Calculated properties

compound & symmetry & system & theory & remark & result & measured \\
\hline
InBPAs & Pmm2, #25 & - & PET-OMAD-S (machine-learned potential) & - & volume per atom 18.6 A^3/atom & - \\
fluorite-type PtAl2 & Fm-3m, #225 & -3.6% uniaxial strain along [001] & DFT (PBEsol) & - & volume per atom 16.9 A^3/atom & unstrained PtAl2 (Fm-3m): volume 17.20 Å³/atom (diffraction) \\
ordered Sc0.25Ga0.25Al0.5N & Cmmm, #65 & - & hybrid DFT (HSE06) & - & theoretical min. direct gap 3.591 eV & - \\
Ir4PdAuZn6 & I4/mmm, #139 & +1% uniaxial strain along [001] & DFT (PBEsol) & - & wavenumber of the lowest-lying optical phonon at the Brillouin zone centre (negative if imaginary) 63.44 cm-1 & - \\
TaP & I41md, #109 & - & DFT (r2SCAN) & - & crystal density 11.19 g/cc; average nearest-neighbor distance ⟨dNN⟩ 2.524 Å; P–neighbour distance averaged over the 6 closest atoms 2.531 Å & density 10.9 g/cm³ (NbAs type) \\
In3BP4 & Amm2, #38 & - & DFT (PBEsol) & - & Debye temperature from elastic constants 277.6 K & - \\
ScSb3STe5 & Pm, #6 & - & r²SCAN+D3(BJ) & without LO-TO splitting & highest-frequency Γ mode without LO–TO splitting 239 cm-1 & - \\
Ag2ZnSiS2Se2 & C2 & - & r²SCAN+SOC & - & theoretical min. direct gap 1.359 eV & - \\